Computed values

Q: What does rigid-ion Morse (force field) give for Ruddlesden-Popper Sr$_2$TiO$_4$ in I4/mmm?
A: The volume is 13.8 Å³ per atom.
Experiment gives it a volume of 13.58 Å³/atom (diffraction).

Q: What does PET-OMAD-S (machine-learned potential) give for Ca$_3$TlCd$_2$ in P$\bar{3}$m1?
A: The volume is 27.1 Å³ per atom.

Q: What does SCAN give for hexagonal TiB$_2$?
A: The volume is 8.5 Å³ per atom.
Experiment gives it a volume of 8.59 Å³/atom (diffraction).

Q: What does PBEsol give for rocksalt PbSe?
A: The volume is 28.5 Å³ per atom.
When PbSe (Fm-3m) is measured, the volume is 28.45 Å³/atom (120 K, diffraction).

Task: estimate the PBEsol result for CaLa$_3$ in Pm$\bar{3}$m.
Answer: volume 35.4 Å³ per atom

Task: estimate the WC result for NaNCS in R3m.
Answer: volume 19.7 Å³ per atom
In experiments on NaNCS (Pnma), the volume is 19.36 Å³/atom (diffraction).

Task: estimate the PET-MAD-S 1.6 (machine-learned potential) result for Ti$_2$NbVN$_4$ in Cmmm.
Answer: volume 9.6 Å³ per atom

Q: What does LDA give for rock-salt CaSe in Fm-3m (-1.2% biaxial strain in the (001) plane)?
A: The volume is 24.1 Å³ per atom.

Q: What does Stillinger-Weber (force field) give for Zn$_2$SeTe in P$\bar{4}$m2 (uniaxial strain ∥ [001]: +1%)?
A: The volume is 25.7 Å³ per atom.

Q: What does PET-OMAD-S (machine-learned potential) give for C15 ScAl$_2$?
A: The volume is 17.8 Å³ per atom.

Task: estimate the PET-MAD-S 1.6 (machine-learned potential) result for GaAl$_2$AsSb$_2$ in Cm.
Answer: volume 27.0 Å³ per atom

Q: What does rSCAN give for B1 RbF (pressurized to 1 GPa)?
A: The volume is 21.5 Å³ per atom.
Experiment gives RbF (Fm-3m) at ambient pressure a volume of 22.43 Å³/atom (diffraction).

Q: What does PBEsol give for zincblende ZnSe in F$\bar{4}$3m (pressurized to 0.5 GPa)?
A: The volume is 22.2 Å³ per atom.
In experiments on ZnSe (F-43m) at ambient pressure, the volume is 22.55 Å³/atom (diffraction).

Q: What does SCAN give for cuprite Cu$_2$O ((001) plane strained biaxially by -1%)?
A: The volume is 12.7 Å³ per atom.
When unstrained Cu2O (Pn-3m) is measured, the volume is 12.96 Å³/atom (diffraction).

Q: What does PET-MAD-S 1.6 (machine-learned potential) give for VWN in P4/nmm?
A: The volume is 11.0 Å³ per atom.

Q: What does PBEsol give for HfSiC$_2$ in P3m1 (uniaxial strain ∥ [1$\bar{1}$00]: -2.4%)?
A: The volume is 12.9 Å³ per atom.